Q: What does r2SCAN meta-GGA give for Cs₂LiCoH₆ (P3̄m1, No. 164)?
A: The theoretical band gap is 2.54 eV.

Task: estimate the r2SCAN meta-GGA result for ErAu₂ (I4/mmm, No. 139) (remark: 4f levels left out).
Answer: theoretical band gap 0.00 eV

Q: What does r2SCAN meta-GGA give for SrSc₄Au₄ (P4/nmm, No. 129)?
A: The theoretical band gap is 0.00 eV.

Task: estimate the HSE06 hybrid DFT result for La₃SbS₃ (R3c, No. 161).
Answer: theoretical band gap 0.97 eV

Q: What does r2SCAN meta-GGA give for LaCo₂Ga₈ (Pbam, No. 55)?
A: The theoretical band gap is 0.00 eV.

Task: estimate the HSE06 hybrid DFT result for cubic Ag₃PO₄.
Answer: theoretical band gap 1.77 eV

Task: estimate the r²SCAN+rVV10 result for Cu₄BrCl₃ (P4̄3m, No. 215).
Answer: theoretical band gap 0.94 eV

Q: What does r2SCAN meta-GGA give for PrPt₃B (P4mm, No. 99) (remark: 4f levels left out)?
A: The theoretical band gap is 0.00 eV.

Q: What does GW (G0W0 from r²SCAN) give for Lu₂O₂S (P3̄m1, No. 164)?
A: The theoretical band gap is 4.74 eV.
Measurements on it find a band gap of 4.48 eV (powder, diffuse reflectance).

Task: estimate the r2SCAN meta-GGA result for Y₃MgNi₂Ag (Pmmn, No. 59).
Answer: theoretical band gap 0.00 eV

Task: estimate the r2SCAN meta-GGA result for tetragonal TaNi₃.
Answer: theoretical band gap 0.00 eV

Task: estimate the HSE06 hybrid DFT result for B2SeS (C2/m).
Answer: theoretical band gap 2.76 eV

Task: estimate the HSE06 hybrid DFT result for Tl(BF₄)F₂ (Pnma, No. 62).
Answer: theoretical band gap 4.87 eV

Q: What does DD-r²SCANH give for kyanite (Al₂SiO₅)?
A: The theoretical band gap is 9.91 eV.
Experiment gives Al2SiO5 (P-1) a band gap of 9.4 eV (kyanite, 300 K, normal-incidence specular reflectance).

Task: estimate the r2SCAN meta-GGA result for ThCuAu₂ (Pmmn, No. 59).
Answer: theoretical band gap 0.00 eV

Q: What does HSE06 hybrid DFT give for ZnGaPS (R3m, No. 160)?
A: The theoretical band gap is 2.78 eV.